We ran LC-ωPBE on trigonal LiAlTe2 (P3m1, trigonal) and found that its volume is 25.2 Å³ per atom.
We ran PET-OMAD-S (machine-learned potential) on tetragonal InAsO4 (I41/a, tetragonal) and found that its shear modulus (Hill average) is 50.24 GPa, its Young's modulus (Hill average) is 135.7 GPa, its elastic constant C11 is 284.9 GPa, its elastic constant C12 is 138.4 GPa, its elastic constant C13 is 106.9 GPa and its elastic constant C33 is 161.4 GPa.
We ran r²SCAN on rhombohedral ordered In0.4Ga0.2Al0.4Sb (R3m, rhombohedral) (remark: without LO-TO splitting) and found that its highest zone-center phonon is 322 cm⁻¹.
When double perovskite La2FeCoO6 (R-3, rhombohedral) is calculated with GGA-PBEsol, the elastic constant C44 is 72.67 GPa, the largest spin moment on one atom is 3.454 μB, the Poisson's ratio (Hill average) is 0.351, the longitudinal speed of sound in a polycrystal is 6.166 km/s, the transverse speed of sound in a polycrystal is 2.950 km/s and the elastic Debye temperature is 442.1 K.
When rhombohedral ordered In0.4Al0.6P0.6Sb0.4 (R3m, rhombohedral) is calculated with PET-OMAD-S (machine-learned potential), the formation energy is -0.22 eV per atom.
We ran BEEF-vdW on Rb3K3OS2 (Fmm2) and found that its formation energy is -1.01 eV per atom.
When orthorhombic ordered In0.5Al0.5P0.25Sb0.75 (Pmm2, orthorhombic) is calculated with GGA-PBEsol, the longitudinal speed of sound in a polycrystal is 4.289 km/s, the transverse speed of sound in a polycrystal is 2.342 km/s and the elastic Debye temperature is 252.4 K.
We ran r²SCAN on AgIrS2 (R-3m) (remark: doubtful) and found that its electron effective mass is 0.35 electron masses.
When orthorhombic HgGe2Sn2Te5 (Imm2, orthorhombic) is calculated with HISS, the volume is 29.5 Å³ per atom.
When rhombohedral LuInC3N6 (R3, rhombohedral) is calculated with SCAN+rVV10 (remark: doubtful: the cell isn't fully relaxed), the computed band gap is 2.84 eV.
We ran r²SCAN+SOC on Nb4Co3Ir (I4/mmm) (-1.5% uniaxial strain along [110]) and found that its density of states within about 0.2 eV of the Fermi level is 0.946 states/eV per atom, its energy relative to the unstrained cell is 0.774 meV/atom and its uniaxial stress, positive in tension is -1.098 GPa.
When rhombohedral YAsO3 (R3m, rhombohedral) is calculated with GGA-PBEsol, the elastic Debye temperature is 297.1 K.
When CaCu2O3 (Pmmn) is calculated with HSE, the density of states within about 0.4 eV of the Fermi level is 0.199 states/eV per atom.
We ran PET-MAD-S 1.6+D3(BJ) (machine-learned potential) on hexagonal H (P63/mmc, hexagonal) (remark: doubtful: it relaxed to a cell whose proportions differ from the given one's by over 8%; without LO-TO splitting) and found that its highest zone-center phonon is 4386 cm⁻¹.
We ran mBJ on rock-salt SrO (+0.5% uniaxial deformation along [110]) and found that its computed band gap is 4.91 eV. In the lab, unstrained SrO (rocksalt, Fm-3m) shows a band gap of 6.1 eV (powder, O K-edge XES and XAS).
We ran vdW-DF3-opt1 on tetragonal SrMgZnGa2 (I-4m2, tetragonal) (at a pressure of 2 GPa) and found that its volume is 20.6 Å³ per atom.
When TaSbO (P21/c) is calculated with GGA-PBEsol, the density of states within about 0.4 eV of the Fermi level is 0.480 states/eV per atom.
We ran DFT-LDA on SrCa2Al (P4/mmm) and found that its lowest optical phonon at the zone centre (negative if imaginary) is 72.95 cm⁻¹.
We ran PET-OMat-S (machine-learned potential) on tetragonal La2CuZnAl6 (P4mm, tetragonal) (remark: without LO-TO splitting) and found that its highest zone-center phonon is 339 cm⁻¹.
When BeS (P42/mnm) is calculated with PBEsol+D3(BJ) (remark: doubtful: it includes the strain energy of another functional's geometry), the formation energy is -1.11 eV per atom. Measurements on BeS (F-43m) find a formation enthalpy of -233 kJ/mol (298 K, thermochemical tables).
We ran HSE on triclinic WHfTiO6 (P1, triclinic) and found that its energy of mixing from WTi2O6 and WHf2O6 in the C2 structure is -1.580 meV/atom.
We ran rev-vdW-DF2 on hexagonal Zr2CAs (P63/mmc, hexagonal) and found that its density of states within about 0.2 eV of the Fermi level is 0.642 states/eV per atom.
We ran GGA-PBEsol on tetragonal K2HgSnSe4 (I-42m, tetragonal) ((001) biaxial strain, ε = -3%) and found that its volume is 26.5 Å³ per atom. In the lab, unstrained K2HgSnSe4 (I-42m) shows a volume of 28.27 Å³/atom (diffraction).
We ran r²SCAN on cubic TiNbZn4 (F-43m, cubic) and found that its density of states within about 0.2 eV of the Fermi level is 1.008 states/eV per atom.